Computed values

rock-salt cadmium sulfide (Fm-3m, cubic) | DFT-LDA (remark: without LO-TO splitting) | ω<sub>max</sub>(Γ): 145 1/cm; vs expt.: CdS (F-43m): highest zone-centre phonon = 246 cm⁻¹ (film, 4.1 nm, 100 K, in situ resonant Raman)
tetragonal CaCsRbH<sub>4</sub> (I4mm, tetragonal) | r2SCAN+D3(BJ) | heat of formation: -0.5 eV per atom
tetragonal Au<sub>5</sub>MgSr (I-4m2, tetragonal) | hybrid DFT (HSE06) (remark: doubtful: it includes the strain energy of another functional's geometry) | heat of formation: -0.5 eV per atom
Zr2Ti2PbP (I4mm) | WC (remark: doubtful: it includes the strain energy of another functional's geometry) | heat of formation: -0.7 eV per atom
tetragonal AlPt<sub>2</sub>TiLa (I-4m2, tetragonal) | PBEsol+SOC (remark: doubtful: it includes the strain energy of another functional's geometry) | heat of formation: -1.0 eV per atom
trigonal V<sub>2</sub>Zr<sub>4</sub>C<sub>3</sub> (P31m, trigonal) | optB88-vdW | heat of formation: -0.5 eV per atom
rock-salt barium oxide, -2.4% biaxial strain parallel to (001) | HSE06+BSE | n<sub>BSE</sub>(589 nm): 2.164; vs expt.: unstrained BaO (Fm-3m): refractive index = 1.98 (at 589.3 nm, 293 K)
C54 TiSi2 (Fddd) | AM05 | cell volume per atom: 14 Å³/atom; vs expt.: volume = 14.14 Å³/atom (diffraction)
Ca2PdAu (Fm-3m) | DFT (r2SCAN) | resistivity ρ at 300 K: 12 μΩ·cm
tetragonal HfSiSe<sub>4</sub> (I4<sub>1</sub>/amd, tetragonal) | DFT (r2SCAN) | heat of formation: -0.8 eV per atom
LaRu2GeAs (I4mm) | hybrid DFT (HSE06) | heat of formation: -0.9 eV per atom
TiZr (P21/m), on the lattice of TiTa | DFT-LDA (remark: doubtful: a control may not isolate what it is meant to, or may not be quite as described) | near-Fermi-level density of states (DOS, window half-width ≈ 0.2 eV): 1.232 states/eV per atom
hexagonal VTaN<sub>2</sub> (P-6, hexagonal) | DFT (PBEsol) (remark: doubtful) | resistivity ρ at 300 K: 41 μΩ·cm
tetragonal W<sub>2</sub>LaSi<sub>2</sub>C (P4/mmm, tetragonal) | PET-OMAD-S (machine-learned potential) | elastic tensor component C<sub>44</sub>: 79.87 GPa | Hill-averaged Poisson ratio: 0.273 | longitudinal sound speed in the polycrystalline material: 5.441 km s⁻¹ | transverse elastic wave velocity in the polycrystal: 3.042 km s⁻¹ | θ<sub>D</sub> from elastic constants: 399.3 K
cubic SnMoO<sub>4</sub> (P2<sub>1</sub>3, cubic), -1.5% biaxial strain parallel to (001) | PET-OMat-S (machine-learned potential) | strain-induced change in total energy: 0.657 meV per atom | average in-plane normal stress (+ tensile, − compressive): -0.466 GPa
trigonal Bi<sub>2</sub>Ni<sub>2</sub>LaBa (P-3m1, trigonal) | DFT (r2SCAN) | cell volume per atom: 27 Å³/atom
trigonal WSiGe (P3<sub>2</sub>12, trigonal) | hybrid DFT (HSE06) | calculated direct gap E<sub>g</sub>,dir: 0.901 eV | harmonic mean of the directional hole effective masses: 0.451 m_e | G<sub>VRH</sub>: 143.6 GPa | Hill-averaged Young's modulus: 354.2 GPa | elastic tensor component C<sub>11</sub>: 408.8 GPa | elastic tensor component C<sub>12</sub>: 81.21 GPa
tetragonal ScCuCl<sub>4</sub> (I-4, tetragonal), in the unit cell of CuInCl<sub>4</sub> | hybrid DFT (HSE06) (remark: doubtful: it relaxed to a cell whose proportions differ from the given one's by over 8%) | calculated E<sub>gap</sub>: 4.0 eV
trigonal InCaP (P3m1, trigonal) | PET-OMat-S (machine-learned potential) | elastic tensor component C<sub>44</sub>: 19.54 GPa | Hill-averaged Poisson ratio: 0.248 | longitudinal sound speed in the polycrystalline material: 4.299 km s⁻¹ | transverse elastic wave velocity in the polycrystal: 2.488 km s⁻¹ | θ<sub>D</sub> from elastic constants: 276.0 K
trigonal BiSrCsBr<sub>6</sub> (P312, trigonal), -1.6% biaxial strain parallel to (11-20) | DFT (PBEsol) | mean high-frequency relative permittivity: 3.163 | directionally averaged long-wavelength refractive index: 1.778
cubic In<sub>2</sub>Pd (Fm-3m, cubic) | DFT (r2SCAN) | calculated density: 8.502 g/cc | average nearest-neighbour interatomic distance: 2.773 Å | unit-cell edge length a: 6.403 Å | average distance from the In site to its 4 nearest neighbors: 2.773 Å
rhombohedral Sr<sub>2</sub>AsCl (R-3m, rhombohedral), +3% biaxial strain parallel to (0001) | DFT (PBEsol) | cell volume per atom: 31 Å³/atom
Hf2TiTe6 (C2/m) | rVV10 | near-Fermi-level density of states (DOS, window half-width ≈ 0.2 eV): 0.364 states/eV per atom
monoclinic Li<sub>2</sub>Au<sub>2</sub>YCa (Cm, monoclinic) | hybrid DFT (HSE06) | near-Fermi-level density of states (DOS, window half-width ≈ 0.4 eV): 0.487 states/eV per atom | highest Gamma-point phonon wavenumber of the calculated cell: 379.6 1/cm